Calculated properties

CaZnSiO4·H2O (space group Cc)
functional: HSE06, without spin-orbit coupling
computed band gap Eg in the photovoltaic cell: 5.66 eV

chalcopyrite CdSnP2 (space group I-42d)
functional: HSE06, with r2SCAN's spin-orbit correction
computed band gap Eg in the photovoltaic cell: 1.14 eV
observed: band gap 1.14 eV

MgZrN2 (space group I41/amd), light: sun, lifetime: 1, gap: HSE06, bands: semilocal
functional: HSE06, with r2SCAN's spin-orbit correction
computed band gap Eg in the photovoltaic cell: 1.58 eV

CdAlSbS (space group Pca21), light: sun, lifetime: 1, gap: G0W0, bands: semilocal
functional: G0W0 from r2SCAN, with r2SCAN's spin-orbit correction
computed band gap Eg in the photovoltaic cell: 2.04 eV

SiAs4Se8 (space group P-4), light: 638, lifetime: 1, gap: HSE06, bands: semilocal
functional: HSE06, with r2SCAN's spin-orbit correction
computed band gap Eg in the photovoltaic cell: 1.71 eV

ZnBe₂Te₃ (space group Cc), light: lamp, lifetime: 1, gap: HSE06, bands: semilocal, shift: -0.24
functional: HSE06, with r2SCAN's spin-orbit correction and a shift set by hand
remark: with an input set by hand
computed band gap Eg in the photovoltaic cell: 2.25 eV

6H-Ba₄Ta₂O₉ (space group P6₃/m)
functional: HSE06, with r2SCAN's spin-orbit correction
computed band gap Eg in the photovoltaic cell: 5.58 eV

Ca₂PI (space group R3̄m)
functional: HSE06, with r2SCAN's spin-orbit correction
computed band gap Eg in the photovoltaic cell: 2.41 eV

InAl₄Sb₅ (space group Imm2)
functional: HSE06, with r2SCAN's spin-orbit correction
computed band gap Eg in the photovoltaic cell: 1.42 eV

vaterite-type ErBO₃ (space group C2/c)
functional: HSE06, without spin-orbit coupling
remark: 4f levels left out
computed band gap Eg in the photovoltaic cell: 7.42 eV

InGaSeS₂ (space group Cmc2₁)
functional: HSE06, with r2SCAN's spin-orbit correction
computed band gap Eg in the photovoltaic cell: 2.44 eV

Zn₅SeS₄ (space group P3m1), light: 450, lifetime: 1, gap: G0W0, bands: semilocal
functional: G0W0 from r2SCAN, with r2SCAN's spin-orbit correction
computed band gap Eg in the photovoltaic cell: 3.03 eV

MgHgSi₂P₄ (space group I4̄)
functional: HSE06, with r2SCAN's spin-orbit correction
computed band gap Eg in the photovoltaic cell: 2.19 eV

β-Ga₂Se₃ (space group Cc)
functional: HSE06, with r2SCAN's spin-orbit correction
computed band gap Eg in the photovoltaic cell: 2.05 eV
observed: band gap 1.96 eV (β, 300 K, indirect, electroabsorption)

BeCdSn₂P₄ (space group I4̄), light: 520, lifetime: 1, gap: G0W0, bands: semilocal
functional: G0W0 from r2SCAN, with r2SCAN's spin-orbit correction
computed band gap Eg in the photovoltaic cell: 1.65 eV

Mg2ZnP2 (space group P3m1)
functional: HSE06, without spin-orbit coupling
computed band gap Eg in the photovoltaic cell: 1.65 eV

CdZnTe₂ (space group I4̄2d)
functional: HSE06, with r2SCAN's spin-orbit correction
computed band gap Eg in the photovoltaic cell: 1.55 eV

YIn₃S₆ (space group R3)
functional: HSE06, with r2SCAN's spin-orbit correction
computed band gap Eg in the photovoltaic cell: 2.06 eV

BaCdPF (space group P4/nmm)
functional: HSE06, with r2SCAN's spin-orbit correction
computed band gap Eg in the photovoltaic cell: 1.85 eV

Ga₃AlSe₄ (space group P6₃mc)
functional: HSE06, with r2SCAN's spin-orbit correction
computed band gap Eg in the photovoltaic cell: 1.81 eV

BiGeTe₃ (space group R3̄), light: 638, lifetime: 1, gap: HSE06, bands: semilocal
functional: HSE06, with r2SCAN's spin-orbit correction
computed band gap Eg in the photovoltaic cell: 0.28 eV

Ca₈As₅Br (space group I4̄)
functional: HSE06, with r2SCAN's spin-orbit correction
computed band gap Eg in the photovoltaic cell: 2.05 eV

IrAsTe (space group P2₁3)
functional: HSE06, with r2SCAN's spin-orbit correction
computed band gap Eg in the photovoltaic cell: 1.43 eV

HgBeTe₂ (space group I4̄2d)
functional: HSE06, with r2SCAN's spin-orbit correction
computed band gap Eg in the photovoltaic cell: 1.61 eV

ZnSnAsP (space group Cc), light: 520, lifetime: 1, gap: HSE06, bands: semilocal
functional: HSE06, with r2SCAN's spin-orbit correction
computed band gap Eg in the photovoltaic cell: 1.16 eV

RuSi₄P₄ (space group P1)
functional: HSE06, with r2SCAN's spin-orbit correction
computed band gap Eg in the photovoltaic cell: 2.21 eV
observed: optical gap 1.9 eV (at an unstated temperature, by diffuse reflectance)

CuP₄S₃Br (space group P1̄)
functional: HSE06, with r2SCAN's spin-orbit correction
computed band gap Eg in the photovoltaic cell: 2.91 eV

Li₂Mo₃S₄ (space group P1), light: 405, lifetime: 1, gap: G0W0, bands: semilocal
functional: G0W0 from r2SCAN, with r2SCAN's spin-orbit correction
computed band gap Eg in the photovoltaic cell: 1.99 eV

Si₃As₄ (space group P4̄3m), light: lamp, lifetime: 1, gap: G0W0, bands: semilocal
functional: G0W0 from r2SCAN, with r2SCAN's spin-orbit correction
computed band gap Eg in the photovoltaic cell: 1.09 eV

Al₂SiTe (space group I4̄2d)
functional: HSE06, with r2SCAN's spin-orbit correction
computed band gap Eg in the photovoltaic cell: 1.47 eV

ScInS₃ (space group Cmc2₁)
functional: HSE06, with r2SCAN's spin-orbit correction
computed band gap Eg in the photovoltaic cell: 2.61 eV

Ag₂ZnSnTe₄ (space group I4̄), light: sun, lifetime: 1, gap: HSE06, bands: hse06
functional: HSE06, with r2SCAN's spin-orbit correction
computed band gap Eg in the photovoltaic cell: 0.72 eV